First-principles data

Crystal & Symmetry & Case & Functional & Remark & Result & measured \\
\hline
vanadium disulfide & - & 2D sheet, ε$_{biax}$ = +3% in plane & DFT (PBE) & - & E$_{vac}$ − E$_{CBM}$ 5.87 eV & - \\
TaCoMo & P3m1 & - & EAM (force field) & - & V/N 15.2 Å^3/atom & - \\
Sc$_{3}$V$_{3}$Bi$_{2}$ & Amm2 & pressure: 2 GPa & DFT (PBE) & doubtful & calculated band-gap energy 0.00 eV & - \\
tetragonal strontium zirconate & I4/mcm & - & DFT (PBEsol) & - & ΔH$_{f}$ -3.39 eV atom⁻¹ & SrZrO3 (Pnma): formation enthalpy -1778.2 kJ/mol (298 K) \\
TaNbP$_{2}$ & Imm2 & (010) plane strained biaxially by -1% & PET-OMat-S (machine-learned potential) & without LO-TO splitting & highest phonon wavenumber at q = 0 (without LO–TO splitting) 388 cm⁻¹ & - \\
KLiTa$_{2}$O$_{6}$ & Cmmm & - & PW91 & doubtful: it includes the strain energy of another functional's geometry & ΔH$_{f}$ -2.65 eV atom⁻¹ & - \\
PtIr$_{2}$NiSi$_{4}$ & Pm & - & DFT (r2SCAN) & - & N(E) within ~0.2 eV of E$_{F}$ 0.164 states/eV per atom & - \\
Sc$_{2}$GaAlO$_{6}$ & R3 & - & DFT (PBEsol) & - & G$_{VRH}$ 94.67 GPa; isotropic Young's modulus in the Voigt–Reuss–Hill (VRH) scheme 246.1 GPa; elastic tensor component C$_{11}$ 357.9 GPa; elastic tensor component C$_{12}$ 161.2 GPa; elastic tensor component C$_{13}$ 128.7 GPa & - \\
SnSi2CGe2 & P3m1 & - & DFT (PBEsol) & - & bulk elastic modulus 90 GPa & - \\
bismuth telluride & R$\bar{3}$m & - & r2SCAN+D3(BJ)-ATM+SOC & - & V/N 35.0 Å^3/atom & volume 33.87 Å³/atom (diffraction) \\
2H-gallium phosphide & - & - & DFT (PBEsol) & - & density 4.167 g/cm3; nearest-neighbor distance averaged over all atoms 2.351 Å; a-axis length 3.831 Å; c lattice constant 6.315 Å; ⟨d⟩ from the Ga site to its 4 NNs 2.353 Å & GaP (P63mc): a = 3.839, c = 6.34 Å (nanostructure, powder X-ray diffraction); GaP (zinc blende, F-43m): density 4.138 g/cm³ \\
GeSi$_{3}$ & P3m1 & pressure: 0.5 GPa & SevenNet-l3i5 (machine-learned potential) & without LO-TO splitting & highest phonon wavenumber at q = 0 (without LO–TO splitting) 424 cm⁻¹ & Si0.75Ge0.25 (diamond-type random alloy, Fd-3m): highest zone-centre phonon 502 cm⁻¹ (film, 300 K, Raman scattering) \\
BaSrHfTiO$_{6}$ & F$\bar{4}$3m & (001) plane strained biaxially by -0.75% & DFT (PBE) & - & calculated band-gap energy 2.47 eV & - \\
spinel zinc gallate & - & [111] axis strained uniaxially by +3.6% & HSE06@PBE & - & calculated E$_{g}$^dir 4.139 eV & - \\
HFeSe$_{2}$ & Pnnm & (001) plane strained biaxially by +1.6% & DFT (PBEsol) & - & magnetic moment 0.21 μ_B/atom & - \\
ScTaO4 & I41/a & - & DFT (PBE) & - & hole effective mass (harmonic mean over directions) 1.770 mₑ & - \\